Computed values

When monoclinic Cd5 Se3 Te3 Zn1 in Pm, no. 6 is calculated with GGA-PBEsol, the cell volume per atom is 30 Å³ per atom. We ran OFR2 on TaRuN in P4/nmm and found that its cell volume per atom is 12 Å³ per atom. When rhombohedral yttrium scandium oxide (Y3ScO6) in R-3, no. 148 (biaxially strained by +0.75% in the (10-10) plane) is calculated with GGA-PBEsol, the cell volume per atom is 14 Å³ per atom. When orthorhombic C1 S2 Sc4 Se1 in F222, no. 22 is calculated with r2SCAN+D3(BJ)-ATM, the cell volume per atom is 17 Å³ per atom. We ran vdW-DF3-opt1 on orthorhombic MoCu intermetallic in Pnma, no. 62 and found that its cell volume per atom is 13 Å³ per atom. When rhombohedral Au1 La1 S1 Te1 in R-3m, no. 166 is calculated with rev-vdW-DF2, the cell volume per atom is 28 Å³ per atom. We ran Stillinger-Weber (force field) on HgZn3S4 in Amm2 (Ima2 order) and found that its cell volume per atom is 21 Å³ per atom. We ran PET-MAD-S 1.6+D3(BJ) (machine-learned potential) on trigonal zirconium titanium tin selenide (Zr2TiSn2Se10) in P3m1, no. 156 (-2.4% strain applied along the [1-100] axis) and found that its cell volume per atom is 25 Å³ per atom. When Li2Al in Immm is calculated with r2SCAN meta-GGA, the cell volume per atom is 16 Å³ per atom. When tetragonal Sc3MoCo4 intermetallic in P4/mmm, no. 123 is calculated with SevenNet-0 (machine-learned potential), the cell volume per atom is 15 Å³ per atom. When NiAs-type aluminum arsenide (-2% strain applied along the [0001] axis) is calculated with HSE06 hybrid DFT, the cell volume per atom is 18 Å³ per atom. In the lab, unstrained AlAs (F-43m) shows a volume of 22.67 Å³/atom (diffraction). We ran OFR2 on NbC in F-43m and found that its cell volume per atom is 14 Å³ per atom. Measurements on NbC (Fm-3m) find a volume of 11.16 Å³/atom (diffraction).